DFT results

GAM run on Zn7S2Te5 in R3m finished: calculated band-gap energy = 0.7 eV
evGW0@r2SCAN run on tetragonal LaSF in P4/nmm finished: energy at which optical absorption first reaches 10 per micrometre = 4.682 eV, reflectance at 589 nm = 16.02 %, n(589 nm) = 2.335, extinction coefficient κ (λ = 589 nm) = 0.000, n(193 nm) = 2.757, extinction coefficient κ (λ = 193 nm) = 1.199 [lab value: refractive index = 2.06 (at 589 nm, middle principal value)]
HSE run on orthorhombic CoPS in Pca21 finished: mean atomic volume = 13 Å^3/atom
r²SCAN run on trigonal SrHfP2O8 in P-3m1 finished: mean atomic volume = 14 Å^3/atom
HSE06+D3(BJ) run on monoclinic C4H9Sb7 in P21/m (remark: doubtful: the cells may differ in a second way, such as a distortion that only some of them made, so their differences needn't come from the stated change) finished: mean atomic volume = 17 Å^3/atom
GGA-PBEsol run on rhombohedral Sn2LaTaO6 in R-3 finished: elastic Debye temperature θ_D = 295.4 K
SOGGA run on cubic KBaAs in F-43m (remark: doubtful) finished: static ε_r = 11
HSE run on monoclinic Cd3MgZn2Se5Te in Cm finished: calculated direct band gap = 1.863 eV
r2SCAN-L run on Ru2CuAl2Ga in I4/mmm finished: density of states within about 0.4 eV of the Fermi energy = 0.414 states/eV per atom
GGA-PBEsol run on monoclinic Ba2AgGa2O6 in C2/m finished: ΔE_f = -1.9 eV per atom
MACE-MPA-0 (machine-learned potential) run on Cd6Ni2Pt in P-3m1 finished: ΔE_f = 0.0 eV per atom
AM05 run on PtCoO2 delafossite, +3% uniaxial deformation along [0001] finished: calculated band-gap energy = 0.0 eV [lab value: unstrained PtCoO2 (delafossite 3R, R-3m): band gap = 0 eV (metallic, no gap)]
r²SCAN run on tetragonal Sn3SeTe2 in I4/mmm, +1% uniaxial deformation along [001] finished: strain energy per atom = 1.109 meV per atom, uniaxial normal stress (compression negative) = 1.170 GPa
HSE06+D3 run on β-GaS, pressurized to 1 GPa finished: a = 3.568 Å, c-axis length = 15.38 Å, mass per unit volume = 3.987 g/cm3, average nearest-neighbor distance = 2.320 Å, minimum first-shell coordination distance d_min of S = 2.320 Å, first-shell S bond distance (max.) = 2.320 Å [lab value: GaS (GaS type, P63/mmc) at ambient pressure: a = 3.586 Å; GaS (hexagonal, P63/mmc) at ambient pressure: density = 3.75 g/cm³]
PET-OMat-S (machine-learned potential) run on Pd5Li in Cmmm finished: ΔE_f = -0.2 eV per atom
SCAN run on tetragonal Li2SrCrO4 in I-42m (remark: doubtful: it includes the strain energy of another functional's geometry) finished: ΔE_f = -2.6 eV per atom